CrMnB8 (C2/m) (-1.2% uniaxial strain along [100]) was studied in DFT-PBE, where its density of states within about 0.2 eV of the Fermi level equals 0.158 states/eV per atom, its spin polarisation near the Fermi level equals 27.03 %, its largest spin moment on one atom equals 0.624 μB, its energy relative to the unstrained cell equals 1.846 meV/atom and its uniaxial stress, positive in tension equals -6.631 GPa.

orthorhombic CdSb (Pbca) was studied in DFT (LDA), where its volume equals 27.6 Å³/atom. As measured, it has a volume of 28.46 Å³/atom (diffraction).

zinc-blende InAs (+1.5% axial strain in the [111] direction) was studied in DFT-PBEsol, where its lowest optical phonon at the zone centre (negative if imaginary) equals 205.4 cm⁻¹.

Within PET-OMat-S (machine-learned potential), trigonal Si3CGe2 (P3m1) is found to have an energy of formation of 0.32 eV/atom.

Within PET-OMat-S (machine-learned potential), Ta2O5 (Pbam) is found to have an energy relative to the I4/mmm structure of -56.03 meV/atom.

Within DFT-PBE, tetragonal NaLaHf2O6 (P4/mmm) (remark: doubtful) is found to have a hole mass (harmonic mean over directions) of 1.420 m_e.

monoclinic BiTaCl8 (P2) was studied in PBE+D3(BJ), where its mean electron mass equals 2.39 m_e.

tetragonal PbCu2 (I4/mmm) was studied in DFT-PBE, where its density of states within about 0.2 eV of the Fermi level equals 0.401 states/eV per atom and its mean Fermi velocity equals 9.279 10⁵ m/s.